Simulation summary

revPBE run on AgSc₃N in Pm3̄m, in the unit cell of Sc₃InN finished: density of states within about 0.2 eV of the Fermi energy = 1.462 states/eV per atom
PBE run on bcc calcium finished: density of states within about 0.2 eV of the Fermi energy = 1.540 states/eV per atom, mean Fermi speed = 3.074 10⁵ m/s, polarization-averaged intraband plasma energy = 3.374 eV, mean ρ0 × λ over crystal directions = 14.46 10⁻¹⁶ Ω m²
PBE run on gamma-molybdenum monocarbide in P6̄m2, 5 GPa finished: density of states within about 0.2 eV of the Fermi energy = 0.211 states/eV per atom, mean Fermi speed = 5.636 10⁵ m/s
PBEsol run on cubic Laves phase lanthanum dialuminide in Fd3̄m finished: density of states within about 0.2 eV of the Fermi energy = 0.630 states/eV per atom, GH = 47.87 GPa, E_VRH = 117.4 GPa, elastic modulus C11 = 145.2 GPa, elastic modulus C12 = 34.47 GPa, elastic modulus C44 = 43.44 GPa [lab value: C11 = 144 GPa]
PBE run on Nb₂BAs in P6₃/mmc, in the unit cell of Nb₂CAs finished: density of states within about 0.2 eV of the Fermi energy = 0.289 states/eV per atom
PBEsol+SOC run on iridium oxide in P4₂/mnm, 1.5 GPa finished: density of states within about 0.2 eV of the Fermi energy = 0.449 states/eV per atom
r2SCAN run on WNbCN in P3m1 finished: density of states within about 0.2 eV of the Fermi energy = 0.106 states/eV per atom, polarization-averaged intraband plasma energy = 1.801 eV, bare in-plane plasma frequency ωp,ab = 1.936 eV, Drude plasma frequency for light polarized along c = 1.494 eV, mean ρ0 × λ over crystal directions = 56.76 10⁻¹⁶ Ω m², in-plane ρλ product = 50.74 10⁻¹⁶ Ω m²
PBEsol run on L12 ScAl3 in Pm-3m finished: density of states within about 0.2 eV of the Fermi energy = 0.316 states/eV per atom, mean Fermi speed = 7.531 10⁵ m/s, GH = 73.43 GPa, E_VRH = 173.9 GPa, elastic modulus C11 = 185.2 GPa, elastic modulus C12 = 45.12 GPa [lab value: shear modulus = 68 GPa, Young's modulus = 166 GPa (L1_2, 298 K)]
PBEsol run on Al₂IrRh in P4/mmm, in the unit cell of RhNiAl₂ finished: density of states within about 0.2 eV of the Fermi energy = 0.236 states/eV per atom, mean Fermi speed = 4.736 10⁵ m/s, polarization-averaged intraband plasma energy = 4.634 eV, bare in-plane plasma frequency ωp,ab = 4.710 eV, Drude plasma frequency for light polarized along c = 4.480 eV, mean ρ0 × λ over crystal directions = 18.60 10⁻¹⁶ Ω m²
WC run on tungsten phosphide in I4₁md finished: density of states within about 0.2 eV of the Fermi energy = 0.529 states/eV per atom, mean Fermi speed = 4.815 10⁵ m/s
WC run on Al₂Ta in P6/mmm finished: density of states within about 0.2 eV of the Fermi energy = 0.633 states/eV per atom, mean Fermi speed = 4.094 10⁵ m/s
PBEsol run on CuRu₂ in P3̄m1 finished: density of states within about 0.2 eV of the Fermi energy = 1.100 states/eV per atom, mean Fermi speed = 4.045 10⁵ m/s, GH = 120.1 GPa, E_VRH = 311.6 GPa, elastic modulus C11 = 480.9 GPa, elastic modulus C12 = 193.5 GPa
PBEsol run on Cu3SbSe4 in P-43m finished: density of states within about 0.2 eV of the Fermi energy = 0.627 states/eV per atom
LDA run on CdY in Pm3̄m finished: density of states within about 0.2 eV of the Fermi energy = 1.215 states/eV per atom, mean Fermi speed = 2.792 10⁵ m/s
LDA run on B11 AgZr, 9 GPa finished: density of states within about 0.2 eV of the Fermi energy = 0.530 states/eV per atom, mean Fermi speed = 5.272 10⁵ m/s
r2SCAN run on Zr3Si in Pm-3m finished: density of states within about 0.2 eV of the Fermi energy = 0.844 states/eV per atom, mean Fermi speed = 3.779 10⁵ m/s, polarization-averaged intraband plasma energy = 4.632 eV, mean ρ0 × λ over crystal directions = 10.79 10⁻¹⁶ Ω m²
r2SCAN run on fluorite-type platinum dialuminide in Fm3̄m, 1.5 GPa finished: density of states within about 0.2 eV of the Fermi energy = 0.373 states/eV per atom, mean Fermi speed = 10.40 10⁵ m/s, polarization-averaged intraband plasma energy = 8.186 eV, mean ρ0 × λ over crystal directions = 8.170 10⁻¹⁶ Ω m²
WC run on fcc silver (remark: doubtful) finished: density of states within about 0.2 eV of the Fermi energy = 0.259 states/eV per atom
PBE run on AlTi₂C MAX phase in P6₃/mmc, 5 GPa finished: density of states within about 0.2 eV of the Fermi energy = 0.348 states/eV per atom
PBE run on AgRhCu₂ in P3m1, in the unit cell of Ru₂RhAg finished: density of states within about 0.2 eV of the Fermi energy = 0.801 states/eV per atom, mean Fermi speed = 3.863 10⁵ m/s
r2SCAN run on MoTiC in I4₁md finished: density of states within about 0.2 eV of the Fermi energy = 0.617 states/eV per atom, GH = 72.95 GPa, E_VRH = 195.4 GPa, elastic modulus C11 = 435.5 GPa, elastic modulus C12 = 140.2 GPa, elastic modulus C13 = 112.8 GPa
LDA run on yttrium monotelluride in P6̄m2 finished: density of states within about 0.2 eV of the Fermi energy = 1.335 states/eV per atom, mean Fermi speed = 2.688 10⁵ m/s
r2SCAN run on rock-salt zirconium carbide, under +3.38% shear between [110] and [001] finished: density of states within about 0.2 eV of the Fermi energy = 0.134 states/eV per atom, polarization-averaged intraband plasma energy = 3.310 eV, mean ρ0 × λ over crystal directions = 31.11 10⁻¹⁶ Ω m², ΔE vs. the undeformed cell = 7.828 meV atom⁻¹, τ = 5.645 GPa
PBEsol run on Ga₂Ti in P6/mmm finished: density of states within about 0.2 eV of the Fermi energy = 0.891 states/eV per atom, mean Fermi speed = 2.662 10⁵ m/s, degree of spin polarisation around EF = 26.20 %, highest spin magnetic moment among all atomic sites = 0.273 Bohr magnetons